First-principles data

| formula | space group | lab value | functional | result |
|---|---|---|---|---|
| RbLiPtF6 | P-31c | - | DFT (PBEsol) | bulk modulus 26 GPa |
| Cs2IrBr5 | P4/mmm | - | MACE-MPA-0 (machine-learned potential) | ΔEf -1.16 eV/atom |
| wurtzite ZnTe | P63mc | ZnTe (P63mc): band gap = 2.3 eV (nanostructure, micro-photoluminescence of single nanowires at room temperature) | DFT (r2SCAN) | theoretical Eg^dir 1.831 eV |
| K2AuCuSe2 | C2/m | - | DFT (r2SCAN) | shear modulus (VRH average) 7.95 GPa; modulus of elasticity (Hill average) 20.88 GPa; VRH Poisson's ratio 0.313; vL (polycrystal) 2.578 km/s; isotropic aggregate VS 1.344 km/s |